Simulation summary

## 3R-CuO₂Rh
GGA-PBEsol results
lowest optical phonon at the zone centre (negative if imaginary): 135.7 cm⁻¹

## Al₃Au [I4/mmm, #139]
PW91 results
density of states within about 0.2 eV of the Fermi level: 0.343 states/eV per atom
mean Fermi velocity: 12.49 10⁵ m/s

## AgCoFe₂ [Pmmm, #47]
GGA-PBEsol results
volume: 12.5 Å³/atom

## CsCl-type PdZr
r²SCAN results
density of states within about 0.2 eV of the Fermi level: 1.119 states/eV per atom
mean Fermi velocity: 4.964 10⁵ m/s

## Co₃Ir₄Ru [P2, #3]
GGA-PBE results
remark: doubtful
formation energy: 0.06 eV/atom

## AlC₆Ta₈Zr [P6̄m2, #187], -0.8% equibiaxial strain in (0001)
GGA-PBEsol results
strain normal to the (0001) plane: 0.539 %

## B4 magnesia, keeping the ZnO lattice
r²SCAN results
elastic constant C33: 183.9 GPa
elastic constant C44: 54.27 GPa
Poisson's ratio (Hill average): 0.311
longitudinal speed of sound in a polycrystal: 8.395 km/s
transverse speed of sound in a polycrystal: 4.400 km/s
elastic Debye temperature: 642.3 K
measured: unstrained MgO (Fm-3m): transverse speed of sound = 5.9974 km/s, Debye temperature = 950 K (calorimetric, from low-temperature heat capacity); unstrained MgO (cubic, Fm-3m): Poisson's ratio = 0.18; unstrained MgO (periclase, Fm-3m): longitudinal speed of sound = 9.68 km/s (298 K, isotropic average from elastic moduli)

## In4Se3S [P3m1], -0.75% biaxial strain in the (0001) plane
PBE+D3(BJ) results
hole mass (harmonic mean over directions): 0.189 m_e
energy relative to the unstrained cell: 1.072 meV/atom
mean in-plane stress, positive in tension: -0.613 GPa

## SnTe₄Zr, atomically thin sheet
HSE results
computed band gap: 0.00 eV

## zirconium(IV) selenide [Fm3̄m, #225]
GFN1-xTB (tight binding) results
density of states within about 0.2 eV of the Fermi level: 1.062 states/eV per atom
mean Fermi velocity: 1.328 10⁵ m/s
energy relative to the P42/nmc structure: 25.57 meV/atom

## HfO₈TiZr₂ [P4̄2m, #111], at p = 7.5 GPa
r2SCAN0 results
computed smallest direct gap: 6.293 eV

## Ge₅Si₃Sn₂ [I4̄m2, #119]
SevenNet-l3i5 (machine-learned potential) results
remark: without LO-TO splitting
highest zone-center phonon frequency: 335 cm-1

## LiPt6Pd [P4/mmm], -1% uniaxial strain along [001]
GGA-PBE results
lattice constant a: 3.926 Å
lattice constant c: 7.787 Å
density: 17.76 g/cm³
mean distance to the nearest neighbour: 2.735 Å
shortest distance from Li to its first shell of neighbours: 2.722 Å
longest distance from Li to its first shell of neighbours: 2.776 Å

## CrO₄W [P4̄2₁m, #113]
PET-OMat-S (machine-learned potential) results
remark: doubtful: it relaxed to a cell whose proportions differ from the given one's by over 8%; without LO-TO splitting
highest zone-center phonon frequency: 760 cm-1

## Al₃Ni₅Zn₂ [P4/mmm, #123]
GGA-PBEsol results
remark: doubtful: it includes the strain energy of another functional's geometry
formation energy: -0.50 eV/atom

## Mo₃N₄Ti [P2/m, #10], -1.6% equibiaxial strain in (100)
r²SCAN results
lattice constant a: 4.994 Å
lattice constant b: 2.813 Å
lattice constant c: 5.532 Å
density: 8.371 g/cm³
mean distance to the nearest neighbour: 2.133 Å
shortest distance from N to its first shell of neighbours: 2.114 Å

## C15 Co₂Nb
PET-MAD-S 1.6 (machine-learned potential) results
volume: 12.4 Å³/atom
measured: volume = 12.95 Å³/atom (diffraction)

## BaBi₂Mg₂ [P3̄m1, #164], -1.5% equibiaxial strain in (0001)
GGA-PBE results
lowest optical phonon at the zone centre (negative if imaginary): 49.51 cm⁻¹

## CdMgO₆Sn₂ [R3, #146]
GGA-PBE results
lattice constant a: 5.449 Å
lattice constant c: 14.64 Å
density: 6.219 g/cm³
mean distance to the nearest neighbour: 2.091 Å
shortest distance from O to its first shell of neighbours: 2.067 Å
longest distance from O to its first shell of neighbours: 2.240 Å

## CdCu₂HfO₄ [C2/m, #12], +3% equibiaxial strain in (001)
GGA-PBE results
volume: 14.9 Å³/atom

## GeO₈Si₂Sn [C2, #5], +2% uniaxial deformation along [100], cell otherwise fixed
GGA-PBE results
mean electron effective mass: 0.62 m_e

## K2NiF4-type distrontium stannate [I4/mmm, #139], +0.5% equibiaxial strain in (001)
PBEsol+D3 results
hole mass (harmonic mean over directions): 1.317 m_e

## AsIn₂Sb [P3m1, #156]
AM05 results
computed band gap: 0.00 eV
measured: InAs0.50Sb0.50 (alloy, zinc blende, F-43m): band gap = 0.11 eV (film, 5 K, magneto-infrared transmission)

## ScGaN2 [P4/mmm]
GGA-PBEsol results
volume: 10.4 Å³/atom

## O₈Si₃W [C2, #5]
HSE06@PBE results
remark: doubtful: a missing or small moment may come from starting with too little spin, or none
computed smallest direct gap: 2.818 eV

## Ge₂N₄Si [Cc, #9], -1.5% equibiaxial strain in (100)
GGA-PBEsol results
mean in-plane stress, positive in tension: -6.201 GPa

## HfNiSi₂ [Pmm2, #25]
GGA-PBEsol results
formation energy: -0.51 eV/atom

## La2AlInGeSi [Imm2], -0.75% uniaxial strain along [100]
GGA-PBEsol results
volume: 23.7 Å³/atom

## Pb₃Y₅ [P6₃/mcm, #193], (101̄0) in-plane biaxial strain of +3%, no out-of-plane cell relaxation
r²SCAN results
density of states within about 0.4 eV of the Fermi level: 0.598 states/eV per atom
energy relative to the unstrained cell: 22.22 meV/atom
mean in-plane stress, positive in tension: 3.806 GPa

## cubic cobalt monogermanide
LDA results
longitudinal speed of sound in a polycrystal: 5.870 km/s
transverse speed of sound in a polycrystal: 3.188 km/s
elastic Debye temperature: 465.8 K
measured: Debye temperature = 403 K (calorimetric, T^3 term of the low-temperature heat capacity)

## OsS2 [Pa-3], on the lattice of FeS2
GGA-PBEsol results
computed band gap: 0.00 eV
measured: unstrained OsS2 (Pa-3): optical gap = 2.0 eV (300 K, direct)

## C₆Nb₅Ta [R32, #155], at p = 3 GPa
GGA-PBE results
density of states within about 0.4 eV of the Fermi level: 0.752 states/eV per atom